DFT results

| Formula | Space group | Case | Theory | Remark | Result | expt. |
|---|---|---|---|---|---|---|
| cubic Au<sub>3</sub>AsSe<sub>4</sub> | P-43m, #215 | - | r2SCAN | - | density 7.941 g/cm³; mean distance to the nearest neighbour 2.533 Å; lattice constant a 5.899 Å; mean distance from the Au site to its 4 nearest neighbours 2.569 Å | - |
| rhombohedral Cl6 Cs1 Na2 Rh1 | R-3 | at 4 GPa | MS2 | - | calculated band gap 2.73 eV | - |
| tetragonal LuCo<sub>2</sub>Ge<sub>2</sub> | I4/mmm, #139 | - | PBEsol | without LO-TO splitting | highest zone-center phonon frequency 320 cm⁻¹ | - |
| tetragonal RbTl<sub>2</sub>NbSe<sub>4</sub> | I-42m, #121 | at 1 GPa | r2SCAN+rVV10 | - | calculated smallest direct gap 1.994 eV | - |
| tetragonal Ti<sub>3</sub>RuZn<sub>2</sub> | P4/mmm, #123 | - | r2SCAN | - | density of states within about 0.4 eV of the Fermi level 0.554 states/eV per atom | - |
| orthorhombic WAlO<sub>4</sub> | Cmmm, #65 | +2.4% biaxial strain in the (010) plane | r2SCAN | without LO-TO splitting | highest zone-center phonon frequency 840 cm⁻¹ | - |
| monoclinic Cs<sub>2</sub>K<sub>2</sub>GaI<sub>5</sub> | C2, #5 | - | r2SCAN | - | mean electronic relative permittivity 3.069; long-wavelength refractive index (mean over directions) 1.752 | - |
| orthorhombic Ba<sub>2</sub>Lu<sub>2</sub>AgAuSe<sub>2</sub>Te<sub>4</sub> | Amm2, #38 | - | PBEsol | - | hole mass (harmonic mean over directions) 0.262 m_e | - |
| NbNiGe | I4/mmm | - | optB86b-vdW | - | density of states within about 0.2 eV of the Fermi level 0.714 states/eV per atom; energy relative to the P4/nmm structure -0.18 meV/atom | - |
| rhombohedral CdNiC<sub>2</sub>O<sub>6</sub> | R-3, #148 | +1% biaxial strain in the (0001) plane | HSE06 | - | net magnetic moment 0.20 μB per atom | - |
| tetragonal NaLi<sub>2</sub>BN<sub>2</sub> | I4/mmm, #139 | - | HSE06 | - | calculated smallest direct gap 3.823 eV | - |
| C15 TiCo<sub>2</sub> | - | +3% biaxial strain in the (110) plane | MEAM (force field) | - | energy relative to the unstrained cell 21.63 meV/atom; mean in-plane stress, positive in tension 9.251 GPa | - |
| tetragonal ScZrAl | I4mm, #107 | - | r2SCAN | - | lowest optical phonon at the zone centre (negative if imaginary) 177.7 cm⁻¹ | - |
| Cs2Ca2AsBi | P4mm | - | PET-OMAD-S (machine-learned potential) | - | shear modulus (Hill average) 10.24 GPa; Young's modulus (Hill average) 25.87 GPa; elastic constant C11 37.66 GPa; elastic constant C12 7.18 GPa; elastic constant C13 11.89 GPa; elastic constant C33 27.60 GPa | - |
| tetragonal Zn<sub>5</sub>SSe<sub>4</sub> | I-4, #82 | - | PBEsol+D3(BJ) | - | calculated band gap 1.32 eV | ZnS0.2Se0.8 (P63mc): band gap 2.84 eV (nanostructure, UV-vis absorption edge) |
| monoclinic PtAl<sub>7</sub> | P2/m, #10 | - | PBEsol | - | density of states within about 0.2 eV of the Fermi level 0.372 states/eV per atom | - |